When Cs2Mo3O9(TeO3) (P63) is measured, the size of the birefringence is 0.184 (for light of 546.1 nm). At the r2SCAN shifted to the HSE06 gap level, Cs₂Mo₃O₉(TeO₃) in P6₃, no. 173 shows a static refractive index n(0) of 2.11, an electronic part of the relative permittivity (εel) of 4.45, a refractive index n (λ = 589 nm) of 2.19, a birefringence in the long-wavelength limit of 0.003, a Δn at 589 nm of 0.009 and an Abbe number Vd of 19. According to r2SCAN, Mg₂Ag₂Zn in C2/m, no. 12 has a 4d-projected electron count per Ag site in the occupied bands of 9.9, an Ag 4d-band center vs. EF (occupied states) of -5.39 eV, a 3d-projected electron count per Zn site in the occupied bands of 10 and a Zn 3d-band center vs. EF (occupied states) of -7.69 eV. According to r2SCAN, perovskite-type YRh₃B has a 4d-projected electron count per Y site in the occupied bands of 1.9, an Y 4d-band center vs. EF (occupied states) of -2.61 eV, a 4d-projected electron count per Rh site in the occupied bands of 8.3, a Rh 4d-band center vs. EF (occupied states) of -2.55 eV, a 2p-projected electron count per B site in the occupied bands of 2.4 and a B 2p-band center vs. EF (occupied states) of -4.32 eV. According to r2SCAN, Y₃O₂F₅ in Pnma, no. 62 has a CBM effective mass of 0.85 m_0. According to r2SCAN+U shifted to the HSE06 gap, LaUO4 in R-3m has a photon energy hν at the 1 per micron onset of direct absorption of 3.02 eV, a calculated energy difference ΔE (absorption onset minus band gap) of 0.19 eV, a photon energy hν at the 10 per micron onset of direct absorption of 4.64 eV, an absorption coefficient at 589 nm from direct transitions of 0.00 per μm and a η_max of an ideal 0.5 μm thick solar cell (direct transitions only) of 3.6 %. According to r2SCAN+rVV10, Tl₂TcBr₄Cl₂ in C2/m, no. 12 has a conduction-band density-of-states effective mass of 1.6 m_0, an effective conduction band density of states (300 K) of 4.9e+19 cm^-3, a spacing of the two lowest conduction bands in the spin channel of the CBM of 0.22 eV, a hole mass of 2.1 m_0, a mdh* of 2.0 m_0 and an effective density of states at the valence band edge at room temperature of 6.9e+19 cm^-3. At the r2SCAN level, Pt₉Ag₃B₅ in P6̄2m, no. 189 shows a 5d-projected electron count per Pt site in the occupied bands of 8.9, a Pt 5d-band center vs. EF (occupied states) of -3.95 eV, a 4d-projected electron count per Ag site in the occupied bands of 9.8, an Ag 4d-band center vs. EF (occupied states) of -4.59 eV, a 2p-projected electron count per B site in the occupied bands of 2.5 and a B 2p-band center vs. EF (occupied states) of -5.23 eV. According to r2SCAN, Au5Al in Cmmm has a PDOS(EF) of gold 5d orbitals per eV per atom of Au of 0.089 and a PDOS(EF) of aluminum 3p orbitals per eV per atom of Al of 0.41.